Simulation summary

[r²SCAN+rVV10] CdCl2-type NiI2: computed least direct gap = 1.36 eV [experiment: NiI2 (P-3m1): band gap = 2.03 eV (film, 1 layer, 2 K, scanning tunnelling spectroscopy)]